According to r2SCAN, from the optical spectrum, Sc2OsPb in Fm-3m has an intraband plasma energy ħω_p of 3.87 eV.
According to r2SCAN, from the optical spectrum, FeSc6Sb2 in P-62m, No. 189 has an intraband plasma energy ħω_p of 1.76 eV.
At the r2SCAN, from the optical spectrum level, Sn2GaLa5 in I4/mcm, No. 140 shows an intraband plasma energy ħω_p of 1.72 eV.
At the PBEsol, from the optical spectrum level, Sc3AsTe2 in C2/m, No. 12 (wavelength: 555, thickness: 200) shows an intraband plasma energy ħω_p of 3.26 eV.
At the r2SCAN, from the optical spectrum level, Zr6C5 in C2/m, No. 12 shows an intraband plasma energy ħω_p of 3.53 eV.
According to r2SCAN, from the optical spectrum, Ti2HfN3 in Immm, No. 71 has an intraband plasma energy ħω_p of 6.98 eV.
At the r2SCAN, from the optical spectrum level, Ta2ZrN in P4/nmm, No. 129 shows an intraband plasma energy ħω_p of 4.65 eV.
At the r2SCAN, from the optical spectrum level, Zn8Ni4Mg in I4/mmm, No. 139 shows an intraband plasma energy ħω_p of 6.43 eV.
According to r2SCAN+rVV10, from the optical spectrum, Sc2GeO2 in I4/mmm, No. 139 has an intraband plasma energy ħω_p of 5.44 eV.
At the r2SCAN, from the optical spectrum level, Ir5Fe in Cmmm, No. 65 shows an intraband plasma energy ħω_p of 4.53 eV.
According to r2SCAN+rVV10, from the optical spectrum, Sn3Pb in P-4m2, No. 115 has an intraband plasma energy ħω_p of 1.65 eV.
According to PBEsol, from the optical spectrum, Sr5Li6 in Cmmm, No. 65 (wavelength: 555, thickness: 10) has an intraband plasma energy ħω_p of 3.44 eV.
At the r2SCAN, from the optical spectrum level, Ti3ON in R3c, No. 161 shows an intraband plasma energy ħω_p of 3.08 eV.
According to r2SCAN, from the optical spectrum, Ni2VP3 in Pmc21, No. 26 has an intraband plasma energy ħω_p of 3.04 eV.
According to r2SCAN, from the optical spectrum, TlPd6Mg in Fm-3m, No. 225 has an intraband plasma energy ħω_p of 4.71 eV.
At the r2SCAN, from the optical spectrum level, Ag2BiCuSe4 in I-4 shows an intraband plasma energy ħω_p of 2.18 eV.
At the r2SCAN, from the optical spectrum level, ordered Hf0.25Ti0.75C in Pm-3m, No. 221 shows an intraband plasma energy ħω_p of 3.43 eV.
According to r2SCAN, from the optical spectrum, B31 nickel monosilicide has an intraband plasma energy ħω_p of 5.40 eV. Measurements on it find a plasma energy of 3.8 eV (Drude fit to optical constants).
At the r2SCAN, from the optical spectrum level, lanthanum tritelluride (LaTe3) in Cmcm, No. 63 shows an intraband plasma energy ħω_p of 5.73 eV.
At the r2SCAN+rVV10, from the optical spectrum level, In2Sb2Se5 in P-3m1, No. 164 shows an intraband plasma energy ħω_p of 1.81 eV.
According to r2SCAN+rVV10, from the optical spectrum, InSb2Te4 in R-3m, No. 166 (wavelength: 633, thickness: 10) has an intraband plasma energy ħω_p of 2.90 eV.
According to r2SCAN, from the optical spectrum, Zr21S8 in I4/m, No. 87 has an intraband plasma energy ħω_p of 2.14 eV.
At the r2SCAN, from the optical spectrum level, SnIn2 in C2/m, No. 12 shows an intraband plasma energy ħω_p of 9.64 eV.
At the r2SCAN+rVV10, from the optical spectrum level, BiPt2La4 in Cmcm, No. 63 shows an intraband plasma energy ħω_p of 2.09 eV.
At the r2SCAN+rVV10, from the optical spectrum level, Bi2SnIn2 in C2/m, No. 12 shows an intraband plasma energy ħω_p of 8.31 eV.
At the r2SCAN, from the optical spectrum level, Y2Ge3 in Immm, No. 71 shows an intraband plasma energy ħω_p of 3.86 eV.
At the r2SCAN, from the optical spectrum level, Co2TaB3 in Pnma, No. 62 shows an intraband plasma energy ħω_p of 2.40 eV.
According to r2SCAN, from the optical spectrum, HfSb in Cmcm, No. 63 has an intraband plasma energy ħω_p of 2.28 eV.
According to r2SCAN+rVV10, from the optical spectrum, Pd13Ge2 in P-1, No. 2 has an intraband plasma energy ħω_p of 3.87 eV.
At the r2SCAN, from the optical spectrum level, Sc5Si3 in P63/mcm, No. 193 shows an intraband plasma energy ħω_p of 1.87 eV.
According to r2SCAN+rVV10, from the optical spectrum, TcMoHf in Cmcm, No. 63 has an intraband plasma energy ħω_p of 3.76 eV.
At the r2SCAN, from the optical spectrum level, LaNiCuSn2 in P4/nmm shows an intraband plasma energy ħω_p of 4.75 eV.